First-principles data

Q: What does PBEsol give for Ga2TaPO8 (Cmmm, no. 65) (at 6 GPa)?
A: The volume is 9 Å³/atom.

Task: estimate the PBEsol result for Sc3BiSeS5 (P21/m, no. 11).
Answer: volume 21 Å³/atom

Q: What does rev-vdW-DF2 give for VTi2S2Se4 (P3m1, no. 156)?
A: The volume is 21 Å³/atom.

Q: What does r²SCAN give for Ca3SiO (Imma, no. 74) (-0.5% uniaxial strain along [010])?
A: The volume is 21 Å³/atom.
Experiment gives unstrained Ca3SiO (Pnma) a volume of 20.98 Å³/atom (diffraction).

Q: What does r²SCAN give for In4GeSb2Te (I-42m, no. 121)?
A: The volume is 34 Å³/atom.

Q: What does PET-OMat-S (machine-learned potential) give for Pd2CuGa (P4/mmm, no. 123) (-0.8% biaxial strain in the (001) plane)?
A: The volume is 14 Å³/atom.

Task: estimate the r²SCAN result for NbRu2Ag (P4/mmm).
Answer: volume 15 Å³/atom

Q: What does rMS-RPBEl give for Fe2Al3 (I4/mmm, no. 139)?
A: The volume is 12 Å³/atom.